First-principles data

When CdCuSe2 in R3m is calculated with LDA (remark: doubtful: it includes the strain energy of another functional's geometry), the formation energy per atom is -0.23 eV/atom.
We ran PBE+U on Mn2O7SW in P21 and found that its formation energy per atom is -2.01 eV/atom.
We ran r²SCAN on AlGaInSb3 in P3m1 (remark: doubtful: it includes the strain energy of another functional's geometry) and found that its formation energy per atom is -0.23 eV/atom.
We ran LDA on C3Ge2NbSi4 in P3m1 (remark: doubtful: it includes the strain energy of another functional's geometry) and found that its formation energy per atom is 0.14 eV/atom.
We ran LDA on AsBrHg2 in R3m and found that its formation energy per atom is -0.21 eV/atom.
When K2SrH2Br2 in P4/mmm is calculated with r2SCAN+D3(BJ), the formation energy per atom is -1.36 eV/atom.
When tin selenide in F-43m is calculated with PET-OMAD-S (machine-learned potential), the formation energy per atom is -0.13 eV/atom. In experiments on SnSe (Pnma), the formation enthalpy is -21.7 kcal/mol, or -0.471 eV/atom (298 K, hot-zone calorimetry).
When lead titanate in P4mm is calculated with GGA-PBEsol, the formation energy per atom is -2.39 eV/atom. As measured, it has a formation enthalpy of -2.476 eV/atom (298 K, Kubaschewski's thermochemical tables).